Calculated properties

monoclinic Ti4Ga3Si5 (Cm, No. 8) / r²SCAN (remark: without LO-TO splitting) / highest Γ-point phonon frequency: 387 1/cm
Nb3Mo3Ge2Si (P-62m) / r2SCAN+SOC / density of electronic states g(E) within roughly 0.2 eV on either side of the Fermi level: 0.361 states/eV per atom
Ta3Mo3Sb2 (R32) / r²SCAN / ΔEf: -0.10 eV per atom
zinc-blende BeS (F-43m, No. 216), under biaxial strain of +2% in the (110) plane / sX-LDA / calculated Eg^dir: 6.127 eV / elastic strain energy: 7.891 meV/atom / direction-averaged in-plane stress σip (positive for tension): 4.514 GPa
Na2LiInCl6 (R3) / PET-MAD-S 1.6 (machine-learned potential) / G_Hill: 8.62 GPa / E_Hill: 21.86 GPa / elastic modulus C11: 38.37 GPa / elastic modulus C12: 13.41 GPa / elastic modulus C13: 6.93 GPa / elastic modulus C33: 19.99 GPa
alpha-Ca / MEAM (force field) / atomic volume: 43.4 A^3/atom [measured: volume = 43.93 Å³/atom (298 K, diffraction)]
tetragonal TiSn5In2O2 (I4/mmm, No. 139) / MGGAC / density of electronic states g(E) within roughly 0.4 eV on either side of the Fermi level: 0.470 states/eV per atom
tetragonal OsSi2 (P4/mmm, No. 123) / LDA / ΔEf: -0.27 eV per atom [measured: OsSi2 (Cmce): formation enthalpy = -114.7 kJ/mol, or -0.3963 eV/atom]
monoclinic Ge2Te2SSe (Cm, No. 8) / optB88-vdW (remark: doubtful: it includes the strain energy of another functional's geometry) / mixing energy relative to Ge2S3Se and Ge2Te3Se in the Cm structure: 12.41 meV/atom
cubic Sr2Si (Fm-3m), -0.8% biaxial strain in the (001) plane / GGA-PBEsol / atomic volume: 35.1 A^3/atom [measured: unstrained Sr2Si (Pnma): volume = 33.35 Å³/atom (diffraction)]
hexagonal Mo2GaC (P-6m2, No. 187) / AM05 / calculated band gap: 0.00 eV [measured: Mo2GaC (P63/mmc): band gap = 0 eV (a metal, no gap)]
monoclinic SrCa5Se6 (C2/m, No. 12) / r²SCAN / hole effective mass (harmonic mean over directions): 0.436 m_e
trigonal TiSn2S4Se2 (P-3m1, No. 164) / HSE (remark: doubtful) / me*: 0.77 m_e
trigonal In3GaSb2As2 (P3m1, No. 156) / GGA-PBEsol / lowest q = 0 optical phonon frequency ν_opt (minus sign if imaginary): 26.09 1/cm / average lattice thermal conductivity at 300 K: 5.070 W/(m·K) / lattice thermal conductivity perpendicular to the c axis at 300 K: 5.501 W/(m·K) / c-axis κ_lat at 300 K: 4.207 W/(m·K) / average lattice thermal conductivity of the isotopically pure crystal at 300 K: 5.085 W/(m·K)
LiAuH2 (R-3m) / PET-MAD-S 1.6 (machine-learned potential) / lowest q = 0 optical phonon frequency ν_opt (minus sign if imaginary): 213.0 1/cm
monoclinic Au2AgCuIn2 (C2, No. 5) / MACE-MPA-0 (machine-learned potential) / atomic volume: 19.2 A^3/atom
tetragonal BaAu2B2 (I4/mmm, No. 139) / MACE-MPA-0 (machine-learned potential) (remark: without LO-TO splitting) / highest Γ-point phonon frequency: 338 1/cm
MgYIr2Ga2 (P-3m1) / r2SCAN+rVV10 / atomic volume: 17.4 A^3/atom
orthorhombic MgCd3SeTe3 (Pmm2, No. 25), +2% strain along the [010] axis, no transverse cell relaxation / r²SCAN / static dielectric constant: 10.0
RbKHgP (P63mc) / HSE / density of electronic states g(E) within roughly 0.2 eV on either side of the Fermi level: 0.531 states/eV per atom
HfSnGe2O8 (Cm) / HSE03 / atomic volume: 12.0 A^3/atom
tetragonal HfAlC2 (P4/mmm, No. 123), +1.2% uniaxial strain parallel to [001] / GGA-PBEsol / lowest q = 0 optical phonon frequency ν_opt (minus sign if imaginary): 130.8 1/cm
delafossite YCuO2 (R-3m, No. 166) / r²SCAN / calculated band gap: 2.92 eV [measured: YCuO2 (phase not stated): optical gap = 3.5 eV]
InGaAl2Sb4 (I-4) / PET-MAD-S 1.6 (machine-learned potential) / elastic modulus C44: 32.39 GPa / ν (Hill average): 0.280 / HV (empirical estimate): 3.706 GPa / polycrystalline longitudinal elastic wave velocity vl: 4.044 km/s / S-wave velocity of the polycrystalline material: 2.235 km/s / Debye characteristic temperature from elastic data: 236.9 K
TiGaSi (Cmcm), +0.8% uniaxial strain along [010] / r²SCAN / lowest q = 0 optical phonon frequency ν_opt (minus sign if imaginary): 106.1 1/cm
orthorhombic AgPdIn2Bi2 (F222, No. 22) / GGA-PBEsol / lowest q = 0 optical phonon frequency ν_opt (minus sign if imaginary): 50.93 1/cm
orthorhombic Nb3Al5 (Fmm2, No. 42) / GGA-PBEsol / density of electronic states g(E) within roughly 0.2 eV on either side of the Fermi level: 0.680 states/eV per atom / G_Hill: 53.56 GPa / E_Hill: 141.2 GPa / ν (Hill average): 0.318 / polycrystalline longitudinal elastic wave velocity vl: 6.200 km/s / S-wave velocity of the polycrystalline material: 3.205 km/s
triclinic GaPSSe3 (P1, No. 1) / r2SCAN+D3(BJ)-ATM (remark: doubtful: it includes the strain energy of another functional's geometry) / ΔEf: -0.41 eV per atom
orthorhombic WMoRuPt (Pmmm, No. 47) / r²SCAN / atomic volume: 14.9 A^3/atom
ScGa2Al2N5 (R3m), +0.5% biaxial strain in the (0001) plane / HSE12 / calculated band gap: 4.18 eV
cubic BeO (Pm-3n, No. 223), under 5 GPa pressure / HSE06+BSE / ground-state direct-exciton binding energy: 0.731 eV / energy of the first bright exciton: 6.388 eV / refractive index at 589 nm including excitonic effects: 1.661 [measured: BeO (bromellite (wurtzite type), P63mc) at ambient pressure: refractive index = 1.719 (at 589 nm); BeO (wurtzite, P63mc) at ambient pressure: exciton binding energy = 175 meV]
Ca2PF (Pmmn), +1% biaxial strain in the (001) plane / HSE / calculated band gap: 1.97 eV